Compound & Symmetry & Case & Functional & Theoretical band gap [eV] & measured \\
\hline
ordered In$_{0.5}$Al$_{1.5}$NAs & #156 & +0.5% equibiaxial strain in (11-20) & HSE06 & 0.00 & - \\
Nb2Co & I4/mmm & - & N12 & 0.00 & - \\
CuAl2-type Ta$_2$Ni & - & -3% equibiaxial strain in (001) & HSE06 & 0.00 & unstrained Ta2Ni (C16, I4/mcm): band gap 0 eV (a metal, no gap) \\
CaAg2Sn & P4/mmm & - & r²SCAN+SOC & 0.00 & - \\
ordered ZrS$_{0.5}$Se$_{0.5}$Te & #156 & +0.8% strain applied along the [11-20] axis & optB88-vdW & 0.00 & - \\
CuZnSb & #63 & - & r²SCAN+rVV10 & 0.00 & - \\
ottemannite Sn$_2$S$_3$ & - & -1.5% biaxial (001) strain at constant perpendicular cell length & r²SCAN+rVV10 & 0.70 & unstrained Sn2S3 (Pnma): band gap 1.1 eV \\
MnAu$_5$ & #65 & - & WC & 0.00 & - \\
BaAlCuAs$_2$ & #119 & - & r²SCAN+SOC & 0.00 & - \\
Ti$_4$LiAg & #123 & - & PBEsol & 0.00 & - \\
Ta$_3$WCo$_2$ & #42 & -1.5% equibiaxial strain in (001) & r²SCAN+rVV10 & 0.00 & - \\
NbVAu$_2$ & #123 & - & HSE03 & 0.00 & - \\
Sc$_2$RuIn & #123 & at 1 GPa & revTPSS & 0.00 & - \\
cinnabar (HgS) & P3221 & +1.5% uniaxial strain along [0001], other dimensions held & rev-vdW-DF2 & 1.27 & unstrained HgS (P3221): band gap 2.0 eV \\
Li$_2$BeSi & #216 & - & PBE0 & 1.37 & - \\
KPt$_2$As$_2$ & #139 & - & HSE06 & 0.00 & - \\